DD-r2SCANH gives β-InSe [P63/mmc] (-1% uniaxial strain along [0001]) a calculated minimum direct energy gap of 1.465 eV. In experiments on InSe (P63/mmc), the band gap is 1.34 eV (as the energy of the lowest free exciton, at 17 K, by optical absorption, on a single crystal). MS1 gives In3NAs2 [P3m1] (remark: doubtful: it includes the strain energy of another functional's geometry) a ΔEf of 0.1 eV per atom.